Zr₅CN₄ [C2/m] by LDA → density of states within about 0.2 eV of the Fermi energy 0.305 states/eV per atom
ordered Ti₀.₅Hf₀.₅ [R3̄m] by r2SCAN (remark: doubtful: it includes the strain energy of another functional's geometry) → total energy with respect to the Pmm2 structure 127.7 meV atom⁻¹
zinc-blende ZnS [F4̄3m], +4.5% shear strain between [110] and [001] by GW (G₀W₀@LDA) → calculated energy band gap 3.24 eV [expt.: unstrained ZnS (zincblende, F-43m): band gap 3.66 eV (300 K)]
Ru3Cu3Al2 [R-3m] by r2SCAN → E_f -0.12 eV per atom
ordered Zr₀.₅Ti₀.₅Si [Pmn2₁] by PBE → unit-cell parameter a 3.728 Å, lattice parameter b 6.770 Å, c 5.182 Å, ρ 4.958 g/cm3, average nearest-neighbor distance 2.546 Å, shortest Si–neighbor distance in the first coordination shell 2.445 Å
Ru-Co-Ni compound Ru₃CoNi₄ [P2/m], +3.38% shear strain between [001] and [010] by PBE → density of states within about 0.2 eV of the Fermi energy 1.456 states/eV per atom, spin polarization near the Fermi level -24.92 %, highest spin moment of any atom 1.732 Bohr magnetons
Pd-Fe compound Pd₂Fe₃ [R3̄m] by PBE → total magnetic moment per atom 1.82 μB/atom
Ta-W-Co compound TaWCo₆ [P6̄m2] by PBEsol → density of states within about 0.2 eV of the Fermi energy 0.984 states/eV per atom, highest spin moment of any atom 0.009 Bohr magnetons
NbP (niobium phosphide) [P6₃/mmc], started as wurtzite by r2SCAN (remark: doubtful: it includes the strain energy of another functional's geometry) → total energy with respect to the I41md structure 428.8 meV atom⁻¹
NdNiPdAl3 [P63/mmc] by PBEsol → total magnetic moment per atom 0.55 μB/atom
ordered TiS₀.₅Se₀.₇₅Te₀.₇₅ [P3m1] by r2SCAN (remark: doubtful: the gap is so narrow that the bands may be crossed or inverted) → calculated Eg^dir 0.471 eV
ordered Sn₁.₅Si₃.₅C [P3m1], at 4 GPa by PBEsol → unit-cell parameter a 3.841 Å, c 18.71 Å, ρ 4.005 g/cm3, average nearest-neighbor distance 2.224 Å, shortest Sn–neighbor distance in the first coordination shell 2.106 Å, largest Sn–ligand distance in the first coordination shell 2.545 Å
ordered ZnGa₀.₅Al₁.₅O₄ [Cm], -0.75% biaxial strain in the (001) plane by PBEsol+D3(BJ) → calculated Eg^dir 2.263 eV
Mn-Pd-Pt-Ni compound MnPdPtNi [Pmmm] by PET-OMat-S (machine-learned potential) (remark: without LO-TO splitting) → maximum zone-center phonon frequency (no LO-TO splitting) 233 cm-1
SnSi3O8 [C2], at 10 GPa by PBEsol → CBM effective mass 0.54 m_e
HgCsSbSe₃ [Cmc2₁] by LDA → largest Cs–ligand distance in the first coordination shell 3.774 Å
ordered Ga₀.₅Al₀.₅N [P3m1], at 0.5 GPa by B3LYP → calculated Eg^dir 4.402 eV
Ti₃NiSi₈ (titanium nickel silicide) [Cmmm], on the lattice of Co3NiSi8 by r2SCAN → density of states within about 0.4 eV of the Fermi energy 0.433 states/eV per atom
ordered Si₀.₅Ge₀.₅ [P6₃/mmc] by GFN1-xTB (tight binding) → polycrystalline longitudinal sound velocity 5.805 km s⁻¹, vt (polycrystal) 2.796 km s⁻¹, θD from the mean sound velocity 353.3 K
PdPtSe₂S₂, two-dimensional crystal, +1.5% uniaxial strain along a shortest lattice vector, other dimensions held by MACE-MPA-0 (machine-learned potential) → strain energy 2.336 meV atom⁻¹, in-plane uniaxial stress (+ tensile, − compressive) 0.912 N/m
HfCrN₂ (hafnium chromium nitride) [P6̄m2] by PET-OMat-S (machine-learned potential) → Voigt–Reuss–Hill shear modulus 153.4 GPa, VRH Young's modulus 390.6 GPa, elastic stiffness constant C11 427.7 GPa, elastic stiffness constant C12 161.4 GPa, elastic stiffness constant C13 192.8 GPa, elastic stiffness constant C33 720.0 GPa
Li-Ag-Al compound Li₂AgAl [F4̄3m], on the lattice of Li2AgIn by PET-OMAD-S (machine-learned potential) → incompressibility 31 GPa
WO3 [Pm-3m] by r2SCAN → volume 13.8 Å³ per atom [expt.: WO3 (P21/c): volume 13.22 Å³/atom (diffraction)]
ordered InTe₀.₁₂₅S₀.₃₇₅Se₀.₅ [P3m1], -2% uniaxial strain along [1-100] by PBE+D3(BJ) → volume 28.7 Å³ per atom
ordered Sn₀.₆Ge₀.₁Si₀.₃ [Cm] by LAK (remark: doubtful: the gap is so narrow that the bands may be crossed or inverted) → calculated Eg^dir 0.081 eV
Cr-Fe-Sn compound Cr₃Fe₃Sn₂ [P6̄m2], +2% uniaxial strain along [0001] by WC → density of states within about 0.2 eV of the Fermi energy 0.709 states/eV per atom, spin polarization near the Fermi level 18.44 %, highest spin moment of any atom 2.223 Bohr magnetons
In₆Se₅S, two-dimensional crystal by PBE → CBM effective mass 0.19 m_e
Ba₃PbTa₂O₉ (barium lead tantalum oxide) [P6₃/mmc] by AM05 → directionally averaged hole effective mass (harmonic mean) 0.901 m_e
PbGeSiO₆ [P2] by LAK → calculated energy band gap 1.88 eV
In5AlAs6 [P-4m2], at 6 GPa by HSE06@PBE → calculated energy band gap 1.07 eV
CuAlI₄ (copper aluminum iodide) [P2/m], at 1.5 GPa by r2SCAN+D3(BJ) → unit-cell parameter a 6.472 Å, lattice parameter b 3.951 Å, c 6.832 Å, ρ 5.685 g/cm3, average nearest-neighbor distance 2.744 Å, mean bond length between the Al site and its 6 nearest neighbours 2.754 Å
AgTlI₂ (silver thallium iodide) [I4/mcm], +0.5% biaxial strain in the (001) plane by SevenNet-0 (machine-learned potential) → volume 35.9 Å³ per atom [expt.: unstrained AgTlI2 (I4/mcm): volume 33.30 Å³/atom (diffraction)]